Computed values

According to Stillinger-Weber (force field), Cd3Hg2S4Se [R3m] has a min. optical phonon freq. at Γ (imag. as negative) of 39.22 1/cm.

According to PBE+rVV10L, MnNiP [P-62m, No. 189] has a DOS within ~0.2 eV of EF of 0.641 states/eV per atom, a spin polarization near the Fermi level of -55.45 % and a highest spin magnetic moment among all atomic sites of 2.420 μB.

Measurements on As2Se3 (C2/m) find a = 13.37, b = 3.73, c = 9.31 Å (powder, diffraction, on the paper's own axes). Measurements on As2Se3 (amorphous, glass) find a density of 4.69 g/cm³. At the PBE+D3(BJ) level, As2Se3 [C2/m, No. 12] shows a lattice parameter a of 13.21 Å, a b of 3.747 Å, a c-axis length of 9.262 Å, a mass per unit volume of 5.636 g/cm³, a mean distance to the closest neighbouring atom of 2.538 Å and a conventional-cell β of 96.10 degrees.

In experiments on unstrained TiO2 (rutile, P42/mnm), the highest zone-centre phonon is 826 cm⁻¹ (Raman). According to GFN1-xTB (tight binding), rutile (TiO2) (+1% strain applied along the [001] axis) (remark: without LO-TO splitting) has a highest Γ-point phonon frequency of 669 1/cm.

At the PBE level, PbSi3C2Ge2 [Cmm2, No. 35] (uniaxial [001] strain of -3%, laterally clamped) shows a calculated VBM–CBM gap of 0.00 eV.

According to PBEsol, SnSi5C6 [Cm] (+1.2% biaxial strain in the (001) plane) has an electron band mass of 0.30 m₀.

At the PBE level, thortveitite-type Ca2As2O7 shows a calculated minimum direct band gap of 3.140 eV.

At the Stillinger-Weber (force field) level, HgZnSTe [R3m, No. 160] (remark: without LO-TO splitting) shows a highest Γ-point phonon frequency of 438 1/cm.

At the SCAN level, RbSn2PCl6 [P4/mmm] (+1.2% biaxial strain in the (100) plane) shows a DOS within ~0.2 eV of EF of 1.420 states/eV per atom.

In the lab, Y2O3 (Ia-3) shows a highest zone-centre phonon of 592 cm⁻¹ (powder, Raman). According to MACE-MPA-0 (machine-learned potential), A-type Y2O3 [P-3m1] (remark: without LO-TO splitting) has a highest Γ-point phonon frequency of 469 1/cm.

At the LDA level, GeSiO4 [C2, No. 5] (P = 9 GPa) shows a calculated minimum direct band gap of 4.666 eV.

At the MACE-MPA-0 (machine-learned potential) level, Ga3AsSb2 [Imm2, No. 44] (under biaxial strain of +2.4% in the (001) plane) shows an energy difference ΔE with respect to the unstrained lattice of 6.387 meV per atom and a mean in-plane stress σ∥ (positive = tensile) of 1.503 GPa.

At the PBE level, PtZnAl2 [P-3m1] shows a DOS within ~0.2 eV of EF of 0.448 states/eV per atom and an average Fermi velocity of 8.369 10⁵ m/s.

At the PBEsol level, LaScAl2O6 [P4/nbm] shows an atomic volume of 10.1 Å3/atom.

At the r2SCAN level, MoNi [P4/mmm, No. 123] (under biaxial strain of -0.8% in the (001) plane) shows a relative change in the (001) interplanar spacing of 1.111 %.

At the PBE level, InGaAlP3 [Cm, No. 8] (-3% strain applied along the [010] axis) shows a directionally averaged hole effective mass (harmonic mean) of 0.249 m₀, an energy difference ΔE with respect to the unstrained lattice of 7.457 meV per atom and a uniaxial stress (tension positive) of -3.537 GPa.

At the LDA level, Ga4B3P7 [Cm, No. 8] (-1.5% strain applied along the [001] axis) (remark: doubtful) shows a directionally averaged hole effective mass (harmonic mean) of 0.262 m₀.

At the optB86b-vdW level, ZrCr2N3 [P-3m1, No. 164] shows a magnetization M of 0.82 μB per atom.

According to PBE0@PBE, Mo4S5SeTe2 [Cm, No. 8] (under biaxial strain of +0.75% in the (100) plane) has a calculated minimum direct band gap of 1.807 eV.

At the WC level, HfNbN2 [Imma, No. 74] shows a DOS within ~0.4 eV of EF of 0.370 states/eV per atom.

Experimentally, TaP (I41md) at ambient pressure has a band gap of 0 eV (metallic, no gap). According to PBEsol, TaP [P63/mmc, No. 194] (P = 2.5 GPa) has a calculated VBM–CBM gap of 0.00 eV.

According to PBE, Cu3Au-type Ag3Au (at the lattice parameters of Ag3In) has an elastic constant C44 of 29.14 GPa, a ν_VRH of 0.361, a polycrystalline P-wave velocity of 2.912 km s⁻¹, a polycrystalline shear wave velocity of 1.359 km s⁻¹ and an elastic Debye temperature θD of 170.7 K.

At the PET-MAD-S 1.6 (machine-learned potential) level, FeSi-type RuSi [P213, No. 198] shows an atomic volume of 13.1 Å3/atom.

According to WC, MgAg2Cd [Fm-3m, No. 225] has a DOS within ~0.2 eV of EF of 0.262 states/eV per atom and an average Fermi velocity of 13.74 10⁵ m/s.

At the PBEsol level, K2WAgBr6 [Fm-3m, No. 225] (P = 1 GPa) shows a lattice parameter a of 10.47 Å, a mass per unit volume of 4.909 g/cm³, a mean distance to the closest neighbouring atom of 2.782 Å, a minimum first-shell coordination distance d_min of K of 3.704 Å, a first-shell K bond distance (max.) of 3.704 Å and a volumetric strain of -2.743 %.

At the BLYP level, CuAlC2O6 [R-3, No. 148] shows an atomic volume of 9.9 Å3/atom.

Experiment gives unstrained SiC (4H, P63mc) a hole mass of 1 m_e (300 K). At the r2SCAN level, SiC [P63/mmc, No. 194] (at the lattice parameters of GeC) (remark: doubtful) shows a directionally averaged hole effective mass (harmonic mean) of 0.501 m₀.

At the r2SCAN level, Ti4CN3 [Pm-3m] (at 2.5 GPa) shows an atomic volume of 9.5 Å3/atom.

As measured, NaHg2 (P6/mmm) has a volume of 23.58 Å³/atom (diffraction). According to SevenNet-0 (machine-learned potential), NaHg2 [Fd-3m, No. 227] has an atomic volume of 27.4 Å3/atom.

In the lab, SnSe2 (P-3m1) shows a = 3.799 Å (CdI2 type (C6)) and a density of 6.01 g/cm³ (trigonal). At the PBE+D3(BJ) level, CdI2-type SnSe2 shows a lattice parameter a of 3.841 Å, a c-axis length of 6.005 Å, a mass per unit volume of 5.987 g/cm³ and a mean distance to the closest neighbouring atom of 2.731 Å.

At the PBE level, Y3Sc4N7 [C2/m, No. 12] (under biaxial strain of -3.6% in the (001) plane) (remark: doubtful) shows an energy difference ΔE with respect to the unstrained lattice of 45.61 meV per atom.

According to GW (G₀W₀@PBE), AlBN2 [P3m1, No. 156] (P = 20 GPa) has a calculated minimum direct band gap of 6.587 eV.